DFT results

Q: What does r²SCAN give for SrCuO (space group P4/nmm)?
A: The volume is 16.2 Å^3/atom.

Q: What does r²SCAN give for HfWO₄ (space group #2) (spin-unpolarized)?
A: The volume is 11.6 Å^3/atom.

Q: What does HSE06 give for Cu8Cr4Ge7O24 (space group P2/m)?
A: The volume is 10.4 Å^3/atom.

Q: What does r2SCAN+rVV10 give for Li₂HgSiTe₄ (space group #121)?
A: The volume is 29.9 Å^3/atom.

Q: What does r2SCAN+rVV10 give for CaSnN₂ (space group #43)?
A: The volume is 14.6 Å^3/atom.

Q: What does r²SCAN give for FeRuSi (space group #63)?
A: The volume is 12.4 Å^3/atom.

Task: estimate the r²SCAN result for Mn2CuAl3 (space group P4/mmm).
Answer: volume 13.5 Å^3/atom

Q: What does r²SCAN give for Sr₂ZnSiS₅ (space group #9)?
A: The volume is 24.2 Å^3/atom.

Q: What does r²SCAN give for Au₂InSn₂Si₃ (space group #164)?
A: The volume is 23.0 Å^3/atom.

Q: What does r2SCAN+rVV10 give for ScAg₃Sb₂ (space group #99)?
A: The volume is 21.7 Å^3/atom.

Task: estimate the r2SCAN+rVV10 result for MgAlSb (space group P3m1).
Answer: volume 24.5 Å^3/atom

Q: What does SCAN give for MgSiO₃ (magnesium metasilicate) (space group #4)?
A: The volume is 13.5 Å^3/atom.
Experimentally, MgSiO3 (Pbca) has a volume of 10.40 Å³/atom (diffraction).